| Formula | Symmetry | System | lab value | Functional | Remark | Result |
|---|---|---|---|---|---|---|
| MgTl2SiTe4 | I-42m | - | - | DFT-PBEsol | - | orientationally averaged effective hole mass (harmonic average) 0.372 m_0; G_VRH 12.66 GPa; polycrystalline Young's modulus (Hill) 32.79 GPa; elastic constant C11 38.22 GPa; elastic constant C12 18.63 GPa |
| 1T-VSe2 | No. 164 | -2% [0001] uniaxial strain | unstrained VSe2 (CdI2 type, P-3m1): a = 3.353, c = 6.101 Å | r²SCAN+D3(BJ) | - | a 3.412 Å; lattice constant c 5.958 Å; ρ 5.776 g/cm³; mean nearest-neighbour distance 2.488 Å; shortest center-to-vertex distance in the V coordination polyhedron 2.488 Å; largest V–ligand distance in the first coordination shell 2.488 Å |
| Hf2ZrSeTe5 | No. 156 | pressurized to 4 GPa | - | r²SCAN+rVV10 | - | density of states N(E) averaged over approximately EF ± 0.2 eV 0.233 states/eV per atom |
| Cd5PbSe4Te2 | P3m1 | - | - | DFT-PBEsol | without LO-TO splitting | top zone-centre optical mode 190 cm-1 |
| Gd2O3 | No. 167 | - | Gd2O3 (Ia-3): band gap = 5.4 eV (at an unstated temperature) | hybrid DFT (HSE06) | - | computed Eg 5.36 eV |
| Co2B | No. 12 | - | Co2B (I4/mcm): saturation moment per atom = 0.507 μB (printed per 3d atom) | WC | - | magnetic moment per atom 0.62 μB per atom |
| Si3C | No. 156 | pressurized to 10 GPa | - | GAM | - | density of states N(E) averaged over approximately EF ± 0.2 eV 0.221 states/eV per atom; average vF 5.640 10⁵ m/s; Drude plasma energy ħω_p averaged over directions 3.902 eV; intraband plasma energy for polarisation parallel to the basal plane 4.335 eV; intraband plasma energy for polarisation parallel to the c axis 2.843 eV; direction-averaged ρλ 20.04 10⁻¹⁶ Ω m² |
| PbS2 | No. 60 | - | - | GAM | doubtful: it includes the strain energy of another functional's geometry | E_form -0.20 eV/atom |
| In2P2S2Te5Se | No. 1 | +1% [010] uniaxial strain | - | DFT-PBEsol | without LO-TO splitting | top zone-centre optical mode 505 cm-1 |
| Sn3GeSe4 | No. 6 | -0.75% [010] uniaxial strain | - | r²SCAN+rVV10 | - | total energy per atom referenced to zero strain 0.237 meV per atom; uniaxial stress (tension positive) -0.381 GPa |
| BaPdTe | I41md | - | - | DFT-PBEsol | - | G_VRH 25.17 GPa; polycrystalline Young's modulus (Hill) 66.29 GPa; elastic constant C11 93.75 GPa; elastic constant C12 33.31 GPa; elastic constant C13 44.44 GPa |
| Sr2Ni4Si3Ge | Amm2 | - | - | r²SCAN+rVV10 | - | density of states N(E) averaged over approximately EF ± 0.4 eV 0.579 states/eV per atom; enthalpy of mixing ΔH_mix from the I4/mmm end members SrNi2Si2 and SrNi2Ge2 -1.589 meV per atom |
| Ga2Al2N3P | No. 156 | - | - | hybrid DFT (HSE06) | - | density of states N(E) averaged over approximately EF ± 0.2 eV 0.022 states/eV per atom; G_VRH 89.39 GPa; polycrystalline Young's modulus (Hill) 225.5 GPa; elastic constant C11 282.4 GPa; elastic constant C12 97.34 GPa; elastic constant C13 85.82 GPa |
| HfZn2Ge | P4/mmm | - | - | DFT-PBEsol | - | intrinsic resistivity at 300 K 12.8 micro-ohm cm |
| Ca2PdSn | No. 123 | - | - | DFT (r2SCAN) | - | E_form -0.67 eV/atom |
| Pb2Cd2S3Te | No. 6 | - | - | DFT (LDA) | - | orientationally averaged effective hole mass (harmonic average) 0.425 m_0; G_VRH 11.09 GPa; polycrystalline Young's modulus (Hill) 30.28 GPa; Poisson's ratio from the Hill-averaged bulk and shear moduli 0.365; longitudinal acoustic velocity (polycrystalline average) 2.864 km s⁻¹ |
| BiSb3S4Br4 | P1 | - | - | PET-OMAD-S+D3(BJ) (machine-learned potential) | - | E_form -0.67 eV/atom |
| RhAu | No. 141 | - | - | vdW-DF | - | magnetic moment per atom 0.50 μB per atom |
| NaMgRhH6 | No. 216 | - | - | AM05 | - | V/N 8.7 Å3/atom |
| Mo2P3 | No. 187 | - | - | mBEEF | - | computed Eg 0.00 eV |
| AgBSiO4 | I-4 | - | - | evGW0@PBEsol | - | computed Eg 5.29 eV |
| TiSnTe4 | No. 82 | - | - | MS2 | - | computed Eg (direct) 0.644 eV |
| NbPt | Pmma | - | - | RPA@r²SCAN | - | E_form -0.69 eV/atom |
| SrNiBr6 | R-3m | - | - | PET-MAD-S 1.6 (machine-learned potential) | - | G_VRH 7.07 GPa; polycrystalline Young's modulus (Hill) 18.69 GPa; elastic constant C11 15.62 GPa; elastic constant C12 11.03 GPa; elastic constant C13 18.36 GPa; elastic constant C33 71.45 GPa |
| Zr2PdCu3Al2 | No. 156 | - | - | DFT-PBEsol | - | intrinsic resistivity at 300 K 30.1 micro-ohm cm |
| AgBiF4 | P4/mmm | - | - | DFT (LDA) | - | electron effective mass 0.47 m_0 |
| NaLiH6PtO6 | No. 143 | - | - | DFT (r2SCAN) | doubtful: it includes the strain energy of another functional's geometry | enthalpy of mixing ΔH_mix from the P-3 end members Li2H6PtO6 and Na2H6PtO6 10.51 meV per atom |
| CuAgZnGeS4 | No. 82 | [110]–[001] shear strain: +1.12% | - | DFT (r2SCAN) | - | total energy per atom referenced to zero strain 0.284 meV per atom; τ 0.410 GPa |
| Na3HF2 | P-3m1 | - | - | SOGGA11 | - | lowest zone-center optical phonon frequency (negative if imaginary) 102.9 cm-1 |
| Zr2TaSi2 | No. 127 | - | - | PET-OMat-S (machine-learned potential) | - | E_form -0.84 eV/atom |
| RbKPtF6 | No. 149 | - | - | DFT (r2SCAN) | - | lowest zone-center optical phonon frequency (negative if imaginary) -41.45 cm-1 |
| HfZr2Cu | No. 123 | -0.8% (001) biaxial strain | - | hybrid DFT (HSE06) | - | density of states N(E) averaged over approximately EF ± 0.2 eV 0.545 states/eV per atom; average vF 3.203 10⁵ m/s; total energy per atom referenced to zero strain 1.122 meV per atom; avg. in-plane stress (+ = tension) -1.304 GPa |